First-principles data

tetragonal Sc₂Rh₅ZnB₂ in No. 123 | r2SCAN | volume: 13.8 Å³/atom
triclinic Cs₅MnS₃I in No. 1 | PBE | volume: 48.2 Å³/atom
cubic CaSnF₆ in No. 225 | PBE | volume: 19.4 Å³/atom
tetragonal Ti₅WSi₄ in No. 128, spin-unpolarized | r2SCAN | volume: 14.9 Å³/atom
cubic indium oxyhydroxide in No. 198 | r2SCAN+rVV10 | volume: 9.4 Å³/atom; vs measured: InO(OH) (Pmn21): volume 9.80 Å³/atom (diffraction)
CaNiGe2O6 in C2/c | r2SCAN+U | volume: 11.8 Å³/atom
KMn2O4 in P21/m | PBE | volume: 13.0 Å³/atom
trigonal VCoB₅ in No. 164 | r2SCAN | volume: 7.8 Å³/atom